Calculated properties

We ran PBE+D3(BJ) on W3MoS8 [Imm2] (+2% biaxial strain in the (010) plane) and found that its lattice parameter along the a axis is 3.216 Å, its b lattice parameter is 24.07 Å, its c-axis lattice parameter is 5.570 Å, its density is 6.963 g/cc, its mean nearest-neighbour (NN) spacing is 2.417 Å and its distance from molybdenum to the closest atom in its first coordination shell is 2.416 Å.
When BaVCr2O7 [Pmmn, orthorhombic] is calculated with PBE+U, the lattice parameter along the a axis is 5.424 Å, the b lattice parameter is 10.60 Å and the c-axis lattice parameter is 5.929 Å.
When ZrTa2C3 [P21/m, monoclinic] is calculated with DFT-r2SCAN, the lattice parameter along the a axis is 5.567 Å, the b lattice parameter is 3.205 Å, the c-axis lattice parameter is 7.850 Å, the density is 11.60 g/cc, the mean nearest-neighbour (NN) spacing is 2.244 Å and the cell angle beta (conventional cell) is 90.12 degrees.
When Hf5Al2C3 [R-3m, rhombohedral] (at a pressure of 12 GPa) is calculated with DFT-PBE, the lattice parameter along the a axis is 3.213 Å, the c-axis lattice parameter is 49.80 Å, the density is 10.99 g/cc, the mean nearest-neighbour (NN) spacing is 2.362 Å, the distance from hafnium to the closest atom in its first coordination shell is 2.198 Å and the d_max from Hf to its first coordination shell is 2.304 Å.
When SrCuSb [P63/mmc, hexagonal] ((0001) plane strained biaxially by +2%) is calculated with DFT-r2SCAN, the lattice parameter along the a axis is 4.604 Å, the c-axis lattice parameter is 8.776 Å, the density is 5.626 g/cc, the mean nearest-neighbour (NN) spacing is 2.921 Å, the distance from antimony to the closest atom in its first coordination shell is 2.658 Å and the d_max from Sb to its first coordination shell is 2.658 Å. When unstrained SrCuSb (P63/mmc) is measured, a = 4.527, c = 8.752 Å (powder, X-ray diffraction).
When InGaSeTe [Cm, monoclinic] ((100) plane strained biaxially by -1.5%) is calculated with DFT-PBEsol, the lattice parameter along the a axis is 17.96 Å, the b lattice parameter is 4.090 Å, the c-axis lattice parameter is 8.102 Å, the density is 6.713 g/cc, the mean nearest-neighbour (NN) spacing is 2.828 Å and the distance from gallium to the closest atom in its first coordination shell is 2.763 Å.
We ran PBE+U on Rb3V3O8 [P-3m1, trigonal] and found that its lattice parameter along the a axis is 5.834 Å and its c-axis lattice parameter is 7.938 Å.
We ran DFT-PBEsol on BaCd2S3 [Cmmm, orthorhombic] (at a pressure of 2 GPa) and found that its lattice parameter along the a axis is 5.157 Å, its b lattice parameter is 15.05 Å, its c-axis lattice parameter is 3.982 Å, its density is 4.923 g/cc, its mean nearest-neighbour (NN) spacing is 2.615 Å and its distance from barium to the closest atom in its first coordination shell is 3.203 Å.
We ran DFT-r2SCAN on VTaO4 [Cmc21, orthorhombic] (at a pressure of 10 GPa) and found that its lattice parameter along the a axis is 3.604 Å, its b lattice parameter is 15.11 Å, its c-axis lattice parameter is 4.979 Å, its density is 7.248 g/cc, its mean nearest-neighbour (NN) spacing is 1.902 Å and its avg. NN distance at the V site (7 neighbors) is 2.143 Å.
When Bi2RuFeO6 [R3, rhombohedral] ([0001] axis strained uniaxially by -3%) is calculated with DFT-PBE, the lattice parameter along the a axis is 5.702 Å, the c-axis lattice parameter is 13.42 Å, the density is 8.844 g/cc, the mean nearest-neighbour (NN) spacing is 2.091 Å, the distance from iron to the closest atom in its first coordination shell is 1.989 Å and the d_max from Fe to its first coordination shell is 2.147 Å.
When Cu2In2SSe3 [C2, monoclinic] ((100) plane strained biaxially by +4.5%) is calculated with DFT (LDA), the lattice parameter along the a axis is 12.16 Å, the b lattice parameter is 5.889 Å, the c-axis lattice parameter is 5.899 Å, the density is 5.623 g/cc, the mean nearest-neighbour (NN) spacing is 2.375 Å and the distance from selenium to the closest atom in its first coordination shell is 2.398 Å.
We ran DFT-PBEsol on GaVS4 [Cmcm, orthorhombic] ((001) plane strained biaxially by +1.6%) and found that its lattice parameter along the a axis is 6.939 Å, its b lattice parameter is 10.17 Å, its c-axis lattice parameter is 7.047 Å, its density is 3.323 g/cc, its mean nearest-neighbour (NN) spacing is 2.185 Å and its distance from vanadium to the closest atom in its first coordination shell is 2.070 Å.
We ran DFT-PBEsol on A7 Sb (at a pressure of 1.5 GPa) and found that its lattice parameter along the a axis is 4.294 Å, its c-axis lattice parameter is 10.85 Å, its density is 7.005 g/cc, its mean nearest-neighbour (NN) spacing is 2.923 Å, its distance from antimony to the closest atom in its first coordination shell is 2.923 Å and its d_max from Sb to its first coordination shell is 2.923 Å. When Sb (A7, R-3m) at ambient pressure is measured, a = 4.307, c = 11.273 Å (299 K). When Sb (hexagonal, R-3m) at ambient pressure is measured, the density is 6.684 g/cm³ (298 K).
When MoReS2Se2 [P-6m2, hexagonal] is calculated with PBE+D3(BJ), the lattice parameter along the a axis is 3.153 Å, the c-axis lattice parameter is 12.50 Å, the density is 7.777 g/cc and the mean nearest-neighbour (NN) spacing is 2.468 Å.
We ran DFT-PBE on GeSi5N8 [R-3m, rhombohedral] and found that its lattice parameter along the a axis is 5.561 Å, its c-axis lattice parameter is 13.69 Å, its density is 4.418 g/cc and its mean nearest-neighbour (NN) spacing is 1.828 Å.
We ran PBE+D3(BJ) on Zr2SSe2Te [P3m1, trigonal] ([1-100] axis strained uniaxially by +1%) and found that its lattice parameter along the a axis is 3.704 Å, its c-axis lattice parameter is 25.19 Å, its density is 5.585 g/cc, its mean nearest-neighbour (NN) spacing is 2.689 Å, its distance from tellurium to the closest atom in its first coordination shell is 2.910 Å and its d_max from Te to its first coordination shell is 2.933 Å.
When Tb10Mn6In3Al [R3, rhombohedral] is calculated with DFT-PBE, the lattice parameter along the a axis is 13.97 Å and the c-axis lattice parameter is 8.594 Å.
When In2Ga4P5As [Cm, monoclinic] ([100] axis strained uniaxially by -2.4%) is calculated with DFT-PBEsol, the lattice parameter along the a axis is 20.12 Å, the b lattice parameter is 3.986 Å, the c-axis lattice parameter is 6.557 Å, the density is 4.663 g/cc, the mean nearest-neighbour (NN) spacing is 2.383 Å and the distance from gallium to the closest atom in its first coordination shell is 2.305 Å.
When In3Al3N5P [P3m1, trigonal] ((0001) plane strained biaxially by +1.5%) is calculated with DFT-r2SCAN, the lattice parameter along the a axis is 3.492 Å, the c-axis lattice parameter is 16.73 Å, the density is 4.949 g/cc, the mean nearest-neighbour (NN) spacing is 2.012 Å, the distance from nitrogen to the closest atom in its first coordination shell is 1.861 Å and the d_max from N to its first coordination shell is 2.196 Å.
When NiAl [Amm2] (started as Amm2) is calculated with DFT-PBE, the lattice parameter along the a axis is 3.579 Å, the b lattice parameter is 7.583 Å, the c-axis lattice parameter is 7.344 Å, the density is 5.710 g/cc, the mean nearest-neighbour (NN) spacing is 2.470 Å and the shortest interatomic distance involving Ni is 2.358 Å. When NiAl (Pm-3m) is measured, the density is 5.86 g/cm³.
We ran DFT-PBE on Dy9Nb4Ni [P63/mmc, hexagonal] and found that its lattice parameter along the a axis is 9.511 Å and its c-axis lattice parameter is 9.196 Å.
We ran r2SCAN+D3(BJ) on Ta2MoReS8 [Cm, monoclinic] ((100) plane strained biaxially by +2.4%) and found that its lattice parameter along the a axis is 12.21 Å, its b lattice parameter is 3.320 Å, its c-axis lattice parameter is 11.45 Å, its density is 6.529 g/cc, its mean nearest-neighbour (NN) spacing is 2.429 Å and its distance from sulfur to the closest atom in its first coordination shell is 2.394 Å.
When BaPt5 [P6/mmm, hexagonal] is calculated with DFT-PBEsol, the lattice parameter along the a axis is 5.532 Å, the c-axis lattice parameter is 4.297 Å, the density is 16.23 g/cc and the mean nearest-neighbour (NN) spacing is 2.763 Å. Measurements on BaPt5 (P6/mmm) find a = 5.505, c = 4.342 Å (CaCu5 type, quenched high-temperature phase) and a density of 16.21 g/cm³ (CaCu5 type, X-ray density, X-ray powder diffraction).
When hexagonal MoP ((0001) plane strained biaxially by +1.2%) is calculated with DFT-PBEsol, the lattice parameter along the a axis is 3.246 Å, the c-axis lattice parameter is 3.151 Å, the density is 7.329 g/cc, the mean nearest-neighbour (NN) spacing is 2.448 Å, the distance from molybdenum to the closest atom in its first coordination shell is 2.448 Å and the d_max from Mo to its first coordination shell is 2.448 Å. When unstrained MoP (P-6m2) is measured, the density is 7.5 g/cm³. When unstrained MoP (WC type, hexagonal, P-6m2) is measured, a = 3.23, c = 3.207 Å.
When AgTe3 [Im-3m, cubic] is calculated with DFT-PBE, the lattice parameter along the a axis is 6.142 Å, the density is 7.033 g/cc and the mean nearest-neighbour (NN) spacing is 3.071 Å.
When Ga8As7P [P3m1, trigonal] is calculated with DFT-PBEsol, the lattice parameter along the a axis is 3.969 Å, the c-axis lattice parameter is 26.16 Å, the density is 5.180 g/cc, the mean nearest-neighbour (NN) spacing is 2.429 Å, the distance from gallium to the closest atom in its first coordination shell is 2.370 Å and the d_max from Ga to its first coordination shell is 2.460 Å.
When Ta2WC3 [C2/m, monoclinic] (at a pressure of 15 GPa) is calculated with DFT-PBEsol, the lattice parameter along the a axis is 13.40 Å, the b lattice parameter is 3.080 Å, the c-axis lattice parameter is 6.142 Å, the density is 15.65 g/cc, the mean nearest-neighbour (NN) spacing is 2.167 Å and the distance from tungsten to the closest atom in its first coordination shell is 2.163 Å.
When hexagonal InN is calculated with DFT-PBEsol, the lattice parameter along the a axis is 3.532 Å, the c-axis lattice parameter is 5.707 Å, the density is 6.940 g/cc, the mean nearest-neighbour (NN) spacing is 2.153 Å, the distance from indium to the closest atom in its first coordination shell is 2.153 Å and the d_max from In to its first coordination shell is 2.162 Å. As measured, it has a = 3.533, c = 5.693 Å (300 K) and a density of 6.89 g/cm³ (298 K, Archimedean displacement).
When LiAg2H6 [P321, trigonal] is calculated with DFT-PBEsol, the lattice parameter along the a axis is 4.623 Å, the c-axis lattice parameter is 4.320 Å, the density is 4.749 g/cc, the mean nearest-neighbour (NN) spacing is 1.823 Å, the distance from hydrogen to the closest atom in its first coordination shell is 1.802 Å and the d_max from H to its first coordination shell is 1.971 Å.
We ran PBE+U on Mn3NiAs2O9 [C2, monoclinic] and found that its lattice parameter along the a axis is 10.64 Å, its b lattice parameter is 8.479 Å, its c-axis lattice parameter is 10.17 Å and its cell angle beta (conventional cell) is 120.7 degrees.
When Pt6InAl [P4/mmm, tetragonal] (at a pressure of 1.5 GPa) is calculated with DFT-PBEsol, the lattice parameter along the a axis is 3.925 Å, the c-axis lattice parameter is 7.858 Å, the density is 18.00 g/cc, the mean nearest-neighbour (NN) spacing is 2.729 Å and the avg. NN distance at the In site (12 neighbors) is 2.820 Å.
When KRbY2Cd2As4 [Cm, monoclinic] ((001) plane strained biaxially by +1.5%) is calculated with DFT-PBEsol, the lattice parameter along the a axis is 15.20 Å, the b lattice parameter is 4.188 Å, the c-axis lattice parameter is 8.437 Å, the density is 5.114 g/cc, the mean nearest-neighbour (NN) spacing is 2.875 Å and the distance from rubidium to the closest atom in its first coordination shell is 3.337 Å.